Computed values

## TiWAl6 (P4/mmm)
PET-OMat-S (machine-learned potential) results
bulk modulus B: 121 GPa

## barium titanium tin oxide (Ba2TiSnO6) (P4/mmm)
DFT (PBE) results
bulk modulus B: 148 GPa

## Pt-Li compound Pt3Li (Pm-3m)
PW91 results
bulk modulus B: 184 GPa

## Mg2HgS2Se (Cm)
r2SCAN meta-GGA results
bulk modulus B: 56 GPa

## La3Sn (Pm-3m)
PBE+D3(BJ) results
bulk modulus B: 47 GPa

## lanthanum yttrium oxide (La5YO9) (P3m1)
MACE-MPA-0 (machine-learned potential) results
bulk modulus B: 110 GPa

## HfCrCSi (R3m)
PET-OMat-S (machine-learned potential) results
bulk modulus B: 161 GPa

## Cs-Bi compound Cs3Bi (Fm-3m)
DFT (PBEsol) results
bulk modulus B: 10 GPa

## rock-salt GaAs (Fm-3m)
PET-OMat-S (machine-learned potential) results
bulk modulus B: 60 GPa
observed: GaAs (cubic, F-43m): bulk modulus 75 GPa

## NaCl-type SnS
DFT (PBE) results
bulk modulus B: 55 GPa
observed: SnS (Pnma): bulk modulus 38.68 GPa (polycrystal, 97% dense, ultrasonic speeds)

## lead magnesium selenide (Pb2MgSe3) (P-3m1)
PET-MAD-S 1.6 (machine-learned potential) results
bulk modulus B: 53 GPa

## Ga2SbAs3 (Imm2)
PET-MAD-S 1.6 (machine-learned potential) results
bulk modulus B: 43 GPa

## α-Al, initial structure: fcc
EAM (force field) results
bulk modulus B: 78 GPa
observed: bulk modulus 70 GPa (typical value)

## WMoO6 (Pmc21)
rVV10 results
bulk modulus B: 65 GPa

## ordered Cd0.5Zn0.5Se (P3m1)
DFT (PBEsol) results
bulk modulus B: 56 GPa

## fcc Ir (Fm-3m)
LAK results
bulk modulus B: 323 GPa
observed: bulk modulus 370 GPa (polycrystal, 298 K)

## Zn2AsH (P4/mmm)
DFT (PBEsol) results
bulk modulus B: 85 GPa

## NiCuAl (I4mm)
PET-OMat-S (machine-learned potential) results
bulk modulus B: 149 GPa

## simple cubic Sb
DFT-LDA results
bulk modulus B: 64 GPa
observed: Sb (R-3m): bulk modulus 38.3 GPa (298 K)

## galena (PbS) (Fm-3m)
DFT (PBEsol) results
bulk modulus B: 60 GPa
observed: bulk modulus 52.9 GPa

## Pb3GeSn2 (Cm)
MACE-MPA-0 (machine-learned potential) results
bulk modulus B: 31 GPa

## TiCoAl2 (P4/mmm)
PET-OMat-S (machine-learned potential) results
bulk modulus B: 129 GPa

## Bi3SbSe6 (R3m)
PET-MAD-S 1.6+D3(BJ) (machine-learned potential) results
bulk modulus B: 35 GPa

## ordered Hf0.75Zr0.25N (Pm-3m)
SevenNet-l3i5 (machine-learned potential) results
bulk modulus B: 258 GPa